formula  symmetry  system  experiment  theory  remark  result
Lu$_2$HfB$_6$  #166  -  -  DFT (PBEsol)  -  density of states N(E) averaged over approximately E$_F$ ± 0.4 eV 0.233 states/eV per atom; alloy formation enthalpy from the P6/mmm parent compounds LuB$_2$ and HfB$_2$ 1.568 meV atom⁻¹; VRH shear modulus G 210.9 GPa; Young's modulus (Voigt–Reuss–Hill average) 475.9 GPa; max. Γ phonon freq. (computed cell) 762.5 cm^-1; isotropic Poisson ratio (VRH) 0.128
Ni$_3$RhAl$_4$  #229  -  -  LDA (VWN)  -  density of states N(E) averaged over approximately E$_F$ ± 0.4 eV 0.497 states/eV per atom
rocksalt ZrC  -  -  -  WC  -  density of states N(E) averaged over approximately E$_F$ ± 0.4 eV 0.162 states/eV per atom
LiZn3  P63/mmc  -  -  PW91  doubtful  density of states N(E) averaged over approximately E$_F$ ± 0.4 eV 0.240 states/eV per atom
YCu  #166  -  -  DFT (PBE)  -  density of states N(E) averaged over approximately E$_F$ ± 0.4 eV 0.717 states/eV per atom
CsCl-type MgRh  -  -  -  MS2  -  density of states N(E) averaged over approximately E$_F$ ± 0.4 eV 0.610 states/eV per atom
Ta$_3$Mo  #225  -  -  DFT-LDA  -  density of states N(E) averaged over approximately E$_F$ ± 0.4 eV 0.987 states/eV per atom; mixing enthalpy (reference states: Mo and Ta, both in space group Im$\bar{3}$m) -72.40 meV atom⁻¹
ZrInN$_2$  #123  superlattice, 1/1 stacking  -  WC  -  density of states N(E) averaged over approximately E$_F$ ± 0.4 eV 0.286 states/eV per atom
AlB2-type YB$_2$  #191  -  -  MS2  -  density of states N(E) averaged over approximately E$_F$ ± 0.4 eV 0.303 states/eV per atom
cubic TaC  -  -  -  DFT (PBE)  -  density of states N(E) averaged over approximately E$_F$ ± 0.4 eV 0.305 states/eV per atom
LaPd$_2$Pb  #123  -  -  LDA (VWN)  -  density of states N(E) averaged over approximately E$_F$ ± 0.4 eV 0.540 states/eV per atom
IrRh  #123  -  -  DFT (PBE)  -  density of states N(E) averaged over approximately E$_F$ ± 0.4 eV 1.228 states/eV per atom; mixing enthalpy (reference states: Ir and Rh, both in space group Fm$\bar{3}$m) -12.66 meV atom⁻¹
AlB2-type NbB2  P6/mmm  -  -  DFT (PBE)  doubtful  density of states N(E) averaged over approximately E$_F$ ± 0.4 eV 0.332 states/eV per atom
FeAg3  Pm-3m  -  -  PW91  not the ground state  density of states N(E) averaged over approximately E$_F$ ± 0.4 eV 1.139 states/eV per atom; spin polarisation in the vicinity of the Fermi level -76.45 %; maximum site-projected spin moment 2.836 μ_B
Nb$_6$SnSb  #200  -  -  DFT-LDA  doubtful  density of states N(E) averaged over approximately E$_F$ ± 0.4 eV 0.819 states/eV per atom
ZrTaC$_2$  #123  superlattice, 1/1 stacking  -  PBEsol+SOC  -  density of states N(E) averaged over approximately E$_F$ ± 0.4 eV 0.282 states/eV per atom
CaPb  #123  -  -  DFT (PBE)  -  density of states N(E) averaged over approximately E$_F$ ± 0.4 eV 0.487 states/eV per atom
OsSe2  Pa-3  -  -  vdW-DF-cx  doubtful  density of states N(E) averaged over approximately E$_F$ ± 0.4 eV 0.106 states/eV per atom
rock-salt ZrN  Fm-3m  -  ZrN (Fm-3m): plasma energy = 7.66 eV (film, 295 K, Drude-Lorentz fit to published optical spectra)  r2SCAN meta-GGA  -  density of states N(E) averaged over approximately E$_F$ ± 0.4 eV 0.320 states/eV per atom; direction-averaged Drude plasma frequency 8.927 eV; directionally averaged resistivity–mean free path product 6.647 10⁻¹⁶ Ω m²
BaLi$_3$  #225  -  -  r2SCAN meta-GGA  -  density of states N(E) averaged over approximately E$_F$ ± 0.4 eV 0.853 states/eV per atom
Li$_3$Ag  #221  -  -  DFT (PBE)  -  density of states N(E) averaged over approximately E$_F$ ± 0.4 eV 0.396 states/eV per atom
antiperovskite Ti$_3$InC  #221  -  -  DFT (PBEsol)  -  density of states N(E) averaged over approximately E$_F$ ± 0.4 eV 0.709 states/eV per atom; VRH shear modulus G 100.4 GPa; Young's modulus (Voigt–Reuss–Hill average) 249.1 GPa; C$_{11}$ 322.0 GPa; C$_{12}$ 79.05 GPa; C$_{44}$ 88.40 GPa
cubic NbC  -  -  -  DFT (PBEsol)  -  density of states N(E) averaged over approximately E$_F$ ± 0.4 eV 0.346 states/eV per atom; max. Γ phonon freq. (computed cell) 589.1 cm^-1
hexagonal close-packed Mg  -  -  -  LAK  -  density of states N(E) averaged over approximately E$_F$ ± 0.4 eV 0.320 states/eV per atom
aurostibite (AuSb$_2$)  -  under 4 GPa  -  DFT (PBE)  -  density of states N(E) averaged over approximately E$_F$ ± 0.4 eV 0.407 states/eV per atom
alpha-Cr  -  -  shear modulus = 115 GPa (polycrystal, 298 K), Young's modulus = 289 GPa (293 K), C11 = 348.4 GPa (bcc, 300 K), C12 = 67 GPa (bcc), C44 = 99 GPa (bcc, 298 K)  DFT (PBEsol)  -  density of states N(E) averaged over approximately E$_F$ ± 0.4 eV 0.740 states/eV per atom; VRH shear modulus G 132.2 GPa; Young's modulus (Voigt–Reuss–Hill average) 343.4 GPa; C$_{11}$ 537.7 GPa; C$_{12}$ 157.5 GPa; C$_{44}$ 103.3 GPa
Nb$_6$InSn  #200  -  -  MS2  -  density of states N(E) averaged over approximately E$_F$ ± 0.4 eV 1.206 states/eV per atom
hexagonal TiB$_2$  -  -  -  r2SCAN meta-GGA  -  density of states N(E) averaged over approximately E$_F$ ± 0.4 eV 0.121 states/eV per atom
rock-salt TiC  Fm-3m  -  -  DFT (PBEsol)  -  density of states N(E) averaged over approximately E$_F$ ± 0.4 eV 0.163 states/eV per atom; direction-averaged Drude plasma frequency 3.583 eV; directionally averaged resistivity–mean free path product 23.62 10⁻¹⁶ Ω m²
TaNb  #221  -  -  MS2  -  density of states N(E) averaged over approximately E$_F$ ± 0.4 eV 1.323 states/eV per atom
L10 PdPt  -  -  -  r2SCAN meta-GGA  doubtful: the average over energy may be far from the value at the Fermi level itself, and can even change the other way  density of states N(E) averaged over approximately E$_F$ ± 0.4 eV 1.487 states/eV per atom
ZrScN2  Pmmn  2 + 2 superlattice  -  DFT (PBE)  -  density of states N(E) averaged over approximately E$_F$ ± 0.4 eV 0.219 states/eV per atom